compound; space group; theory; volume per atom [Å3/atom]; experiment
YbPt2; Fd-3m; DFT-r2SCAN; 18.4; volume 17.90 Å³/atom (diffraction)
LiHoF4; Cmmm; r2SCAN+rVV10; 12.9; -
Mo(OH)3; P1; DFT-PBE; 8.2; -
anhydrous calcium sulfate; I4_1/a; DFT-PBE; 11.9; CaSO4 (Cmcm): volume 12.63 Å³/atom (diffraction)
Cu1 F7 Li1 V1; C2; r2SCAN+U; 11.0; -
barium vanadium trisulfide; P4/mmm; DFT-r2SCAN; 21.4; BaVS3 (P63/mmc): volume 22.06 Å³/atom (diffraction)
M-type LuTaO4; C2/c; DFT-r2SCAN; 11.8; LuTaO4 (P2/c): volume 11.92 Å³/atom (diffraction)
O6 Sc2 Y1 Yb1; Pmc2_1; DFT-r2SCAN; 12.1; -
Nb2AlC; R-3m; r2SCAN+rVV10; 14.7; -
Cl3 Pd1 Tl1; Pm-3m; r2SCAN+rVV10; 23.3; -
Al3 P1 Se3; Pc; DFT-r2SCAN; 23.7; -
V3CoB2; Amm2; DFT-PBE; 10.1; -